Sc5SiSe4, thin (100)-oriented layer, around 9 Å thick, {310} surface in the parent cubic setting, substitutional Te on the outermost Se sites by SG4 => work function 3.36 eV
dinickel silicide (P-62m) by DFT (PBEsol) => volume 10.7 Å³ per atom [expt.: Ni2Si (P63/mmc): volume 10.51 Å³/atom (diffraction)]
Ta4SiSe8 (F-43m), (001) facet, film 5.2 angstroms in thickness by rVV10 (remark: doubtful: it includes the strain energy of another functional's geometry) => surface energy 0.48 J/m²
AlCuAgTi (P4mm), (110) facet, film 8.0 angstroms in thickness by r2SCAN meta-GGA => surface energy 1.59 J/m²
Zn3CdMg3O7 (Cm), neutral oxygen vacancy (V_O) (site 1 of 7), 28-atom supercell, elemental reference states by MACE-MPA-0 (machine-learned potential) => defect formation energy 3.80 eV
cubic zirconium(IV) carbide, niobium-for-zirconium substitution (Nb_Zr), site fraction 1/16 by OFR2 => density of states within about 0.4 eV of the Fermi level 0.168 states/eV per atom
Sn2Au3Ge2 (C2/m) by DFT (PBEsol) => density of states within about 0.2 eV of the Fermi level 0.329 states/eV per atom
Sn3Pt2 (P6_3/mmc), scandium-for-platinum substitution (Sc_Pt), 25% Sc doping by vdW-DF3-opt1 => density of states within about 0.4 eV of the Fermi level 0.412 states/eV per atom
SnGe (P2_1), neutral tin vacancy (V_Sn) (site 3 of 3), Sn-rich limit, 24-atom supercell by PET-OMat-S (machine-learned potential) => defect formation energy 1.39 eV
SnNiF6 (R-3), platinum-for-tin substitution (Pt_Sn), site fraction 1/4 by PBEsol+DMFT => largest lasting moment of a d shell in the paramagnet 1.926 μB, largest instantaneous moment of a d shell 1.945 μB
Ti2La2SiO9 (C2/m), cadmium-for-titanium substitution (Cd_Ti) (site 1 of 2), site fraction 1/4 by r2SCAN+rVV10 => net spin moment of the cell 1.997 μB, largest spin moment on one atom 0.369 μB
RbAg2AuSe2 (C2/m) by SG4 => energy of formation -0.35 eV per atom